Simulation summary

Q: What does SCC-DFTB (tight binding) give for hcp Ag in P63/mmc (-0.75% biaxial strain in the (11-20) plane)?
A: The density of states N(E) averaged over approximately EF ± 0.2 eV is 0.353 states/eV per atom, the ⟨vF⟩ is 11.07 10⁵ m/s, the strain energy per atom is 0.620 meV/atom and the average in-plane stress (tensile positive) is -0.696 GPa.

Q: What does PBE give for Ni₂RuSi₆ in P-3m1, #164 (+4.5% [11-20]/[1-100] shear strain)?
A: The density of states N(E) averaged over approximately EF ± 0.2 eV is 0.273 states/eV per atom, the strain energy per atom is 4.106 meV/atom and the shear stress τ is 2.108 GPa.

Q: What does PBE give for O₂Si in Ima2, #46 (+1.6% biaxial strain in (001), no Poisson relaxation)?
A: The CBM effective mass is 1.05 mₑ.
In the lab, O2Si (amorphous) shows an electron mass of 0.5 m_e (film, tunnelling effective mass, thermally grown thin oxide, Fowler-Nordheim tunnelling).

Q: What does CHGNet 0.3.0 (machine-learned potential) give for WC-type MoP (remark: without LO-TO splitting)?
A: The highest-frequency Γ mode without LO–TO splitting is 271 cm⁻¹.
As measured, it has a highest zone-centre phonon of 409 cm⁻¹ (single crystal, Raman at room temperature).